PBE run on 2H-WTe2 (P63/mmc), sheet, 2 layers finished: electron affinity χ = 3.68 eV
HSE06@PBE run on SnSi2Ge3(100) surface (I-4m2), film thickness: 6.1 Å, termination: H finished: IP = 4.85 eV
Stillinger-Weber (force field) run on Zn5SSe2Te2 (R3m) finished: Hill shear modulus = 34.97 GPa, polycrystalline Young's modulus (Hill) = 92.44 GPa, elastic constant C11 = 154.7 GPa, elastic constant C12 = 72.78 GPa, elastic constant C13 = 53.43 GPa, elastic constant C33 = 120.1 GPa
vdW-DF-cx run on FeCo4 (Immm) finished: magnetization M = 1.80 μB per atom [experiment: Fe0.2Co0.8 (alloy): saturation moment per atom 1.95 μB]
r2SCAN run on Ga2AlAs3(010) surface (Imm2), 12.1 Å slab finished: calculated minimum direct band gap = 1.750 eV
PBE run on L12 Au3Cu(111) surface, 9.2 Å slab finished: calculated bandgap energy = 0.00 eV [experiment: bulk Au3Cu (ordered L1_2, Pm-3m): band gap 0 eV (metallic, no gap)]
PBEsol run on SrSnCO (P3m1), Cl substituting for O, 1 in 9 finished: cell parameter a = 3.767 Å, cell parameter along the c axis = 6.276 Å, average nearest-neighbor distance at the 4-coordinate dopant site = 2.720 Å, change in cell volume per atom = 3.457 %
PBEsol run on LaNi4Ga (P-6m2) finished: calculated bandgap energy = 0.00 eV
r2SCAN run on delta-Ni2Al3 (P-3m1) finished: electronic DOS in a window of about ±0.4 eV centered on the Fermi energy = 0.262 states/eV per atom
MACE-MPA-0 (machine-learned potential) run on LaSO (Cmce) finished: ΔEf = -2.75 eV per atom
PBE run on InSb(001) surface (Pa-3), 4.0 Å slab finished: calculated bandgap energy = 1.36 eV [experiment: bulk InSb (sphalerite, F-43m): band gap 0.18 eV (at Γ)]
r2SCAN run on Pb3Se2Te(001) surface (Immm), 19.8 Å slab finished: IP = 4.57 eV
PET-OMat-S (machine-learned potential) run on wurtzite GaN finished: V/N = 11.8 Å³/atom [experiment: volume 11.52 Å³/atom (diffraction)]
PBEsol run on Hf2TiC3 (I4/mmm), (110) surface, 9.1 Å film finished: calculated bandgap energy = 0.00 eV
WC run on half-Heusler ScPdSb(110) surface (F-43m), 11.1 Å slab (remark: doubtful: it includes the strain energy of another functional's geometry) finished: E_surf = 1.43 J/m2
PBEsol run on α-PbO2-type GeO2(100) surface (Pbcn), 4.3 Å slab finished: IP = 8.18 eV
MACE-MPA-0 (machine-learned potential) run on TiNbMo2 (Imm2) finished: Hill shear modulus = 65.24 GPa, polycrystalline Young's modulus (Hill) = 177.1 GPa, νH = 0.358, polycrystalline longitudinal sound velocity = 5.910 km s⁻¹, polycrystalline shear wave velocity = 2.782 km s⁻¹, Debye temperature derived from elastic moduli = 367.0 K
PET-OMat-S (machine-learned potential) run on BaPtSb (P-6m2), Pb-on-Sb substitution, 1/8 substitution finished: substitution energy = 1.12 eV
HSE03 run on Ta2O5 (Cmmm), P substituting for O (site 1 of 3), 20% P (remark: doubtful) finished: calculated widest band gap in the vicinity of the Fermi level = 0.412 eV [experiment: undoped Ta2O5 (phase not stated): band gap 3.9 eV]
rev-vdW-DF2 run on WMoS4 (P-6m2), Sb-on-Mo substitution, 1/4 substitution (remark: doubtful) finished: substitution energy = 5.55 eV
PBEsol run on GeSi5N8 (R-3m), neutral N-site vacancy (next to 4 Si), 28-atom supercell finished: average nearest-neighbor outward relaxation at the defect site = 0.030 Å, greatest distance moved by any host atom = 0.048 Å
PBE run on WGeSi (Cmcm) finished: electronic DOS in a window of about ±0.2 eV centered on the Fermi energy = 0.178 states/eV per atom
PBEsol run on perovskite BaSnO3 finished: V/N = 14.0 Å³/atom [experiment: volume 13.87 Å³/atom (diffraction)]
HSE06@PBE run on SnSiO4(110) surface (C2221), 10.2 Å slab finished: electron affinity χ = 5.36 eV